Calculated properties

WMoSe$_2$Te$_2$ [P3m1, No. 156] by HSE06@PBE → computed smallest valence-to-conduction band gap at the same k-point 1.219 eV
Hf$_2$Zr$_2$SnS$_{10}$ [P$\bar{3}$m1, No. 164] by r²SCAN+rVV10 (remark: doubtful: it includes the strain energy of another functional's geometry) → ΔH$_f$ -1.61 eV per atom
Cu3TeS3Cl [R3m], -1.6% biaxial strain in the (0001) plane by PBE → mean atomic volume 20.2 A^3/atom [experiment: unstrained Cu3TeS3Cl (R3m): volume = 20.25 Å³/atom (diffraction)]
Hf$_2$ZrTiO$_8$ [P$\bar{4}$2m, No. 111], +0.75% uniaxial strain along [100] by PET-OMAD-S (machine-learned potential) → energy relative to the unstrained structure 0.559 meV per atom, uniaxial stress (tension positive) 2.117 GPa